First-principles data

At the r2SCAN, harmonic level, CaRhH$_{3}$ (Pm-3m, #221) (element: Rh) shows a square root of the one-axis MSD of rhodium atoms at 298 K calculated with the r²SCAN functional of 0.071 Å.
At the r²SCAN level, Zr$_{2}$CoCu (Fm-3m, #225) shows a largest local moment of 1.57 μB, a spontaneous magnetization of 0.06 T, an absolute spin polarisation at the Fermi level of 18 % and a lowest energy among non-FM spin configurations, referenced to FM of 47 meV per magnetic atom.
According to r2SCAN+rVV10, HfBe$_{2}$ (P6$_{3}$/mmc, #194) has a net spin moment of 0.00 Bohr magnetons per atom.
At the r²SCAN level, KLiHfTe$_{3}$ (P2$_{1}$/m, #11) shows a density of 5.26 g/cm³, an energy relative to competing phases of -5 meV per atom and a cohesive energy of 3.75 eV atom⁻¹.
According to r²SCAN, Zr3GeO8 (I-42m) has a modulus of rigidity of 64.2 GPa and a Young's modulus of 175 GPa.
According to r2SCAN+rVV10, GaPSeS$_{3}$ (P1, #1) has an effective mass of electrons of 0.86 m₀.
At the vdW-DF3-opt2 level, SnAsTe (P-3m1, #164) shows a density of 6.21 g/cm³, an energy relative to competing phases of 67 meV per atom and a density of states at the Fermi level of 0.07 per eV per atom.
According to r2SCAN, of the electrons alone, at long wavelengths, ScPS$_{4}$ (P-1, #2) has a birefringence Δn of 0.455 and a refraction index of 2.345.
According to r2SCAN+rVV10, Cs$_{2}$GeI$_{4}$ (I4/mmm, #139) has a density of 4.36 g/cm³ and a cohesive energy of 2.80 eV atom⁻¹.
At the r²SCAN level, Sc$_{2}$Ru$_{12}$P$_{7}$ (P-6, #174) shows a calculated E$_{g}$ of 0.00 eV.
According to r²SCAN, Mo$_{3}$Ru (Pm-3n, #223) has a density of 10.60 g/cm³, an energy relative to competing phases of 72 meV per atom, a cohesive energy of 5.74 eV atom⁻¹ and a density of states at the Fermi level of 1.00 per eV per atom.
According to r²SCAN, YMgPd$_{2}$ (Fm-3m, #225) has a modulus of rigidity of 25 GPa and a Young's modulus of 68 GPa.
At the HSE level, TlAlO$_{2}$ (Fd-3m, #227) shows a net spin moment of 0.00 Bohr magnetons per atom.
At the isotropic Eliashberg theory in PBEsol level, antifluorite Ir$_{2}$P shows a superconducting transition temperature from isotropic Eliashberg theory of 0.0 K.
According to derived from HSE06 and from r2SCAN's bands fitted to HSE06's (with spin-orbit coupling), cubic Li$_{2}$S has a calculated E$_{g}$ (with SOC) of 4.30 eV.
According to derived from perturbation theory for the dielectric response (r2SCAN), LiBiSe$_{2}$ (Fd-3m, #227) has a greatest of the three principal refractive indices of 3.26 and an average Bi BEC of 4.77 e.
At the r²SCAN level, MgBi (P4/nmm, #129) shows a hyperbolic window width ΔE of 0.00 eV, a CIELAB chroma C*$_{ab}$ of 5, a L* of 81, an a* of 1, a CIELAB yellow-blue coordinate b* of -5 and a smallest principal plasma frequency ħω_p of 5.08 eV.
According to a Pourbaix diagram (r2SCAN+rVV10, with tabulated energies of ions and oxides), LaSeBr (Pnma, #62) (pH: 7) has a Pourbaix decomposition energy at pH 7 and 1.23 V of 2.39 eV atom⁻¹, a fraction of atoms, not counting oxygen and hydrogen, that pass into solution or the gas phase at pH 7 and a potential of 1.23 V of 100 % and a volume ratio of oxygen-containing solid products to the parent phase at pH 7 and 1.23 V of 0.0.
According to r2SCAN+rVV10 with independent particles and HSE06's gap, at 589 nm, NaCuS (Cmcm) has a birefringence at 589 nm (if below the direct band gap) of 2.560 and a refractive index at 589 nm (for photon energies below the direct gap) of 3.17.
According to r²SCAN, Ba2GaSbO6 (Fm-3m) has a hole effective mass in the heaviest direction of 1.90 m₀, an energy separation between the highest and second-highest valence bands at the VBM k-point of 0.00 eV, a minimum vertical separation between the two lowest conduction bands near the CBM of 4.57 eV, a minimum VB1–VB2 splitting over states near the VBM of 0.00 eV, an energy separation between the CBM and the opposite-spin conduction band edge of 0.00 eV and an energy separation between the VBM and the opposite-spin valence band edge of 0.00 eV.
At the r2SCAN, of the electrons alone, at long wavelengths level, Hg2(CN2)Cl2 (P21/c) shows a refraction index of 2.041 and a birefringence Δn of 0.268.
At the r²SCAN level, BaHgO$_{2}$ (R-3m, #166) shows a hole effective mass in the heaviest direction of 2.47 m₀, a hole density-of-states effective mass of 5.07 m₀, an energy separation between the highest and second-highest valence bands at the VBM k-point of 0.06 eV, a minimum VB1–VB2 splitting over states near the VBM of 0.00 eV, a heavier-to-lighter carrier mean effective mass ratio of 2.62 and an average effective mass of the heavier carrier of 1.72 m₀.
At the r2SCAN+rVV10 level, Cd$_{3}$In (Pm-3m, #221) shows a density of 8.47 g/cm³, an energy relative to competing phases of 26 meV per atom, a cohesive energy of 1.63 eV atom⁻¹ and a density of states at the Fermi level of 0.30 per eV per atom.
According to r2SCAN+rVV10, P$_{3}$NSe$_{3}$ (R3, #146) has a density of 3.63 g/cm³, an energy relative to competing phases of 134 meV per atom and a cohesive energy of 3.39 eV atom⁻¹.
At the r²SCAN level, hydrophilite (CaCl$_{2}$) shows a density of 2.19 g/cm³, an energy relative to competing phases of -252 meV per atom and a cohesive energy of 4.30 eV atom⁻¹. In the lab, CaCl2 (Pnnm) shows a density of 2.1 g/cm³ (298 K) and a cohesive energy of 1217.4 kJ/mol, or 4.2058 eV per atom (298 K, enthalpy of atomisation at 298.15 K).
At the r2SCAN+rVV10 level, LiPO$_{3}$ (Cc, #9) shows a formation enthalpy of -2.46 eV atom⁻¹. When LiPO3 (monoclinic, P2/c) is measured, the formation enthalpy is -1254.8 kJ/mol (298 K).
At the r2SCAN+rVV10 level, LiCuMgTe$_{2}$ (P3m1, #156) shows a net spin moment of 0.00 Bohr magnetons per atom.
According to r2SCAN+rVV10, Rb$_{8}$Ag$_{2}$PbBi$_{5}$ (P1, #1) has a net spin moment of 0.05 Bohr magnetons per atom.
According to r²SCAN, ScRh2Zn3 (P-3m1) has a density of 8.48 g/cm³, an energy relative to competing phases of 116 meV per atom, a cohesive energy of 3.74 eV atom⁻¹ and a density of states at the Fermi level of 0.47 per eV per atom.
At the r2SCAN+rVV10 level, K2PtP2 (Cmcm) shows a density of 4.17 g/cm³, an energy relative to competing phases of 272 meV per atom, a cohesive energy of 3.40 eV atom⁻¹ and a density of states at the Fermi level of 0.38 per eV per atom.
At the r²SCAN level, BaPd$_{2}$P$_{2}$ (I4/mmm, #139) shows a net spin moment of 0.00 Bohr magnetons per atom.
According to GGA-PBE, VFeP (F-43m, #216) has an effective mass of electrons of 0.48 m₀.